Compound & Symmetry & System & Method & Remark & Highest phonon wavenumber at q = 0 (without LO–TO splitting) [1/cm] & experimental value \\
\hline
La1 Pd1 Pt1 Y1 & F-43m, No. 216 & - & PET-OMat-S (machine-learned potential) & without LO-TO splitting & 136 & - \\
BaPdSn2 & R-3m & - & HSE & without LO-TO splitting & 156 & - \\
C2 Si3 & Cm, No. 8 & biaxially strained by +1.6% in the (001) plane, cell otherwise fixed & GGA-PBEsol & without LO-TO splitting & 942 & - \\
ordered Ga0.75Al0.25Sb & P-43m, No. 215 & at p = 2 GPa & r²SCAN & without LO-TO splitting & 331 & - \\
In6NP4As & R3 & - & r²SCAN & without LO-TO splitting & 458 & - \\
ordered Cd0.5Mg0.5Te & Pmm2, No. 25 & - & r²SCAN & without LO-TO splitting & 280 & - \\
O2 Si1 & P6_322, No. 182 & shear strain of +3.38% between the [11-20] and [1-100] directions & GGA-PBEsol & without LO-TO splitting & 1228 & unstrained O2 Si1 (rutile (stishovite), P42/mnm): highest zone-centre phonon = 967 cm⁻¹ (Raman scattering) \\
Br6 Ca1 In2 Pb1 & R3, No. 146 & +3% strain applied along the [0001] axis & GGA-PBEsol & without LO-TO splitting & 177 & - \\
ordered AlP0.75As0.25 & P-4m2, No. 115 & (001) in-plane biaxial strain of +1% & r²SCAN & without LO-TO splitting & 461 & - \\
F1 I1 & P2_1/c, No. 14 & - & rVV10 & without LO-TO splitting & 434 & - \\
Pb3SiO6 & R-3 & - & MACE-MPA-0 (machine-learned potential) & without LO-TO splitting & 630 & - \\
Ag1 La1 Pb1 Se1 Te2 & Cmcm, No. 63 & - & r²SCAN & without LO-TO splitting & 147 & - \\
Hf2 Pd1 W1 & P4/mmm, No. 123 & +4.5% strain applied along the [110] axis & HSE & without LO-TO splitting & 168 & - \\
Se8 Sn3 Ti1 & P2/m, No. 10 & +3.6% [100] uniaxial strain, lateral dimensions fixed & rVV10 & without LO-TO splitting & 233 & - \\
Al2 Pt1 Sc6 & P-62m, No. 189 & - & PET-OMAD-S (machine-learned potential) & without LO-TO splitting & 280 & - \\
Ti2ZnN MAX phase & - & biaxially strained by +2% in the (0001) plane, cell otherwise fixed & GGA-PBEsol & without LO-TO splitting & 599 & - \\